DFT results

Formula	Space group	System	Functional	Remark	Result	observed
AgRu2Al3In	Amm2	-	PET-OMAD-S (machine-learned potential)	-	Voigt–Reuss–Hill shear modulus 61.04 GPa; E_Hill 160.4 GPa; Poisson's ratio (Hill) 0.314; polycrystalline P-wave velocity 5.348 km s⁻¹; aggregate shear-wave velocity VS 2.786 km s⁻¹; Debye characteristic temperature from elastic data 374.2 K	-
Hf3TiTe8	-	two-dimensional (2D) nanosheet	DFT-LDA	-	electronic density of states near the Fermi level (within about 0.2 eV) 0.320 states/eV per atom	-
Cu6Sn	R-3m	(10-10) in-plane biaxial strain of +2.25%	HSE	-	computed bandgap 0.00 eV	-
Nb11Ru	Immm	uniaxially strained by +3% along [010], zero transverse strain	r²SCAN	-	electronic density of states near the Fermi level (within about 0.4 eV) 1.111 states/eV per atom; strain energy 12.72 meV/atom; uniaxial normal stress (compression negative) 7.904 GPa	-
TaNbCo4	P-3m1	P-3m1-type order, 38% pairs of dissimilar atoms	HSE	-	magnetic moment per atom 1.52 Bohr magnetons per atom	-
Pb4SSe2Te	F222	+3% equibiaxial strain in (110), other strain components zero	r²SCAN	-	mean nearest-neighbour distance 3.108 Å; d_min(S–first shell) 3.079 Å; longest S bond length in the first coordination shell 3.170 Å	-
As5P	-	two-dimensional (2D) nanosheet, +1.5% in-plane biaxial strain	DFT-LDA	-	computed bandgap 0.30 eV	-
Ca4Mn3Zn	Pmm2	P = 3 GPa	r²SCAN	-	magnetic moment per atom 1.42 Bohr magnetons per atom	-
Fe2Pt3Ni2	Cm	-3% biaxial strain in the (010) plane, other dimensions held	PBEsol+DMFT	-	long-time d-shell moment in the paramagnet (maximum over sites) 2.428 Bohr magnetons; largest unscreened (instantaneous) d-shell local moment 2.701 Bohr magnetons	-
Co2CrGaO6	R3	-	HSE	-	computed bandgap 2.82 eV	-
YSi2	Fm-3m	-	RPA@r²SCAN	-	energy per atom referenced to the I41/amd structure 795.4 meV/atom	-
NiGe	C2/m	+0.5% biaxial strain in the (001) plane	MACE-MPA-0 (machine-learned potential)	-	strain energy 0.489 meV/atom; half-trace of the in-plane stress tensor (compression negative) 1.141 GPa	-
AuSbSe	C2/m	P = 4 GPa	r²SCAN	-	longest Sb bond length in the first coordination shell 2.863 Å; (V − V0)/V0 -7.524 %	-
Sc2CS	P-4m2	-	GGA-PBEsol	-	formation energy from the elements -0.92 eV/atom	-
SnW2Se8	P-3m1	-	vdW-DF	-	computed bandgap 0.00 eV	-
In3Al2Sb3P2	C2/m	-	r²SCAN	doubtful	electronic density of states near the Fermi level (within about 0.2 eV) 0.310 states/eV per atom	-
Ca6Si2NF	Fm-3m	-	GGA-PBEsol	-	bulk elastic modulus 55 GPa	-
Cs2NaP	P63/mmc	-	r²SCAN	-	bulk elastic modulus 10 GPa	-
CuCdHgGaTe4	I-4	-	PET-OMAD-S (machine-learned potential)	-	softest optical mode frequency at q = 0 (negative if unstable) 34.60 1/cm	-
TiGeO4	Cmmm	-	GGA-PBEsol	doubtful	direction-averaged optical dielectric constant 5.978; direction-averaged n(0) 2.445	-
CuGeF6	P-1	-	PBEsol+DMFT	-	computed bandgap 6.39 eV	-
BaRh3Cu2	P6/mmm	-	HSE	without LO-TO splitting	highest-frequency Γ mode without LO–TO splitting 250 1/cm	-
SrSn2Se3	Immm	+2.4% [010] uniaxial strain	HSE03	-	computed lowest direct bandgap 1.074 eV	-
SnBiSe3	R-3	-	r²SCAN+D3(BJ)	doubtful: the gap is so narrow that the bands may be inverted	direction-averaged hole mass mh (harmonic mean) 0.248 m_e	-
Na2NiCl5	I4mm	-	GGA-PBEsol	doubtful: it relaxed to a cell whose proportions differ from the given one's by over 8%	softest optical mode frequency at q = 0 (negative if unstable) -49.19 1/cm	-
TiMnFePt	Pmmm	uniaxially strained by +2.4% along [001], zero transverse strain	GGA-PBEsol	-	magnetic moment per atom 1.12 Bohr magnetons per atom	-
RhTeCl	C2/m	-	DFT-LDA	-	computed bandgap 0.55 eV	band gap 0.7 eV (295 K, transmission EELS excitation onset)
Rb2TeBr2Cl2I2	C2/m	uniaxially strained by -4.5% along [010], zero transverse strain	GLLB-SC	-	direction-averaged hole mass mh (harmonic mean) 1.299 m_e	-
C6H4ClNO2	P1	-	PET-OMat-S+D3(BJ) (machine-learned potential)	without LO-TO splitting	highest-frequency Γ mode without LO–TO splitting 3163 1/cm	-
SbGa3Se4Te2	Cm	-0.8% [100] uniaxial strain	GGA-PBEsol	-	average electron effective mass 0.46 m_e	-
PbSnZnSe3	I4mm	P = 3 GPa	v2-sregTM	doubtful: the average over energy may be far from the value at the Fermi level itself, and can even change the other way	electronic density of states near the Fermi level (within about 0.2 eV) 0.114 states/eV per atom	-
Sc2MnCuC	P4/mmm	-	GGA-PBEsol	not the ground state	formation energy from the elements -0.28 eV/atom	-